crystal & symmetry & case & theory & remark & result & measured \\
\hline
MgBe$_2$Te$_3$ & Cc & substitutional B impurity at the Be site (B$_{Be}$) (site 1 of 2), site fraction 1/12 & PET-OMat-S (machine-learned potential) & - & ΔE$_{sub}$ 2.76 eV & - \\
In$_5$NP$_2$Sb$_2$ (11-20) surface & R3m & 6.3 Å thick film & HSE06 & doubtful: the cells may differ in a second way, such as a distortion that only some of them made, so their differences needn't come from the stated change & calculated smallest valence-to-conduction band gap at the same k-point 1.176 eV & - \\
Pb8STe7 & P-1 & - & HSE06 & - & unit-cell edge length a 4.561 Å; cell length b 7.899 Å; c 15.78 Å & - \\
In$_4$GaAs$_3$Sb$_2$ & Cm & neutral In vacancy (V$_{In}$) (site 4 of 4), supercell size: 30 atoms, reference: pure elements & r2SCAN & doubtful & E$_{form}$ 3.25 eV & - \\
CaIrNiP2 & I-4m2 & (100) surface, 7.9 Å film & PET-OMat-S (machine-learned potential) & - & surface energy 0.87 J/m^2 & - \\
Pd$_3$Ag (111) surface & Pm-3m & 4.5 Å thick film & r2SCAN & - & surface energy 1.40 J/m^2 & - \\
PbBPO$_5$ & P3$_1$21 & neutral P self-interstitial (P$_{i}$), cell size N$_{atoms}$ = 24 & r2SCAN & - & calculated largest energy gap near the Fermi level 1.467 eV; calculated energy gap between occupied and unoccupied states 1.467 eV & - \\
BaB$_6$ & Pm-3m & - & HISS & - & calculated largest energy gap near the Fermi level 0.429 eV; calculated energy gap between occupied and unoccupied states 0.429 eV & - \\
Zr$_2$Ir$_2$CoNiAl$_2$ & P-4m2 & neutral Co vacancy (V$_{Co}$), cell size N$_{atoms}$ = 32 & r2SCAN & - & DOS within ~0.4 eV of E$_F$ 0.461 states/eV per atom; near-E$_F$ spin polarization 21.16 %; maximum local spin moment 1.476 Bohr magnetons & - \\
Cd$_4$SSe$_2$Te & Pma2 & - & HSE06 & - & calculated largest energy gap near the Fermi level 1.267 eV; calculated energy gap between occupied and unoccupied states 1.267 eV & - \\
Ge$_2$BiInTe$_5$ & P3m1 & substitutional Sn impurity at the In site (Sn$_{In}$), site fraction 1/4 & r2SCAN & - & DOS within ~0.4 eV of E$_F$ 0.240 states/eV per atom & - \\
GdCrO$_3$ & Pnma & - & HISS & not the ground state & calculated band gap 5.33 eV & optical gap = 3.21 eV (from a Tauc plot for a direct gap, at an unstated temperature, by diffuse reflectance, on a powder) \\
TbPd2Sn & Fm-3m & (110) surface, 4.7 Å film & PBEsol & - & near-E$_F$ spin polarization -74.11 %; maximum local spin moment 5.705 Bohr magnetons & - \\
Ba6O5F & C2/m & (010) surface, 5.8 Å film & HISS & - & calculated band gap 0.00 eV & - \\
Ir$_3$Rh$_2$ & I4/mmm & substitutional Mn impurity at the Rh site (Mn$_{Rh}$), site fraction 1/10 & r2SCAN & - & DOS within ~0.4 eV of E$_F$ 1.048 states/eV per atom; near-E$_F$ spin polarization 2.76 %; total magnetization of the cell 2.939 Bohr magnetons; maximum local spin moment 3.685 Bohr magnetons & - \\
KTaO$_3$ & Pm-3m & - & RS-DDH & - & calculated largest energy gap near the Fermi level 3.694 eV; calculated energy gap between occupied and unoccupied states 3.694 eV & band gap = 3.6 eV (perovskite) \\
Ta$_2$W$_3$C$_5$ & P-6m2 & neutral Ta vacancy (V$_{Ta}$), supercell size: 40 atoms, reference: pure elements & r2SCAN & - & E$_{form}$ 4.42 eV & - \\
Ga3AlP3As & Pmm2 & neutral Ga-on-As antisite (next to 4 Al), 32-atom cell & HSE06 & doubtful: a hybrid seldom loses a moment, so this one has probably kept a false state from its start & calculated largest energy gap near the Fermi level 0.672 eV; calculated energy gap between occupied and unoccupied states 0.000 eV; total magnetization of the cell 0.000 Bohr magnetons; maximum local spin moment 0.000 Bohr magnetons & - \\
Cr4Fe & C2/m & (100) surface, 11.5 Å film & LDA & - & DOS within ~0.2 eV of E$_F$ 1.300 states/eV per atom; near-E$_F$ spin polarization 17.14 %; maximum local spin moment 1.461 Bohr magnetons & - \\
LiCdI$_3$ & C2/m & ultrathin sheet, 2 monolayers & LDA & - & ionization energy 6.38 eV & - \\
full-Heusler Ba$_2$AuSb (110) surface & - & 5.7 Å thick film & r2SCAN+D3(BJ) & - & surface energy 0.59 J/m^2 & - \\
Zr$_4$InC$_2$S & P-6m2 & - & MS-PBEl & doubtful: it includes the strain energy of another functional's geometry & heat of formation -1.11 eV per atom & - \\
alpha-PbO$_2$ & Pbcn & substitutional Sb impurity at the Pb site (Sb$_{Pb}$), site fraction 1/8 & PBEsol & - & ΔE$_{sub}$ -2.61 eV & - \\
Ti$_3$Ni$_4$ & R-3 & substitutional Zr impurity at the Ti site (Zr$_{Ti}$), site fraction 1/12 & r2SCAN & - & unit-cell edge length a 11.24 Å; c 5.017 Å; ⟨d⟩ from the doped site to its 10 NNs 2.709 Å; volume change per atom 1.704 % & - \\
Ta$_2$Mo$_2$WCrN$_6$ & Cm & - & PBEsol & - & cell volume per atom 9.8 Å3/atom & - \\
Ta$_5$Al$_3$ & Cmmm & substitutional In impurity at the Al site (In$_{Al}$) (next to 4 Al and 8 Ta), site fraction 1/12 & r2SCAN & - & ΔE$_{sub}$ 0.93 eV & - \\
GeSiO$_4$ (010) surface & Cmmm & 6.1 Å thick film & GW (G₀W₀@r2SCAN) & - & calculated band gap 6.15 eV & - \\
LaPdSi (100) surface & I4$_1$md & 8.5 Å thick film & PBEsol & - & E$_{vac}$ − E$_F$ 3.36 eV & - \\
Cs$_3$Cd$_3$SCl$_5$Br$_3$ & Cm & pair in the middle configuration & r2SCAN & - & total magnetization of the cell 2 Bohr magnetons; maximum local spin moment 0.708 Bohr magnetons; pair interaction energy E$_{int}$ (negative values indicate attraction) -0.013 eV & - \\
fluorite UO$_2$ & - & substitutional H impurity at the O site (H$_{O}$), site fraction 1/16 & HSE06 & doubtful: it includes the strain energy of another functional's geometry & ΔE$_{sub}$ -1.22 eV & - \\
double perovskite Ba$_2$YNbO$_6$ (110) surface & - & 8.9 Å thick film & r2SCAN & - & surface energy 1.43 J/m^2 & - \\
TaPbS$_2$ & Cmcm & - & PBEsol & - & cell volume per atom 21.2 Å3/atom & - \\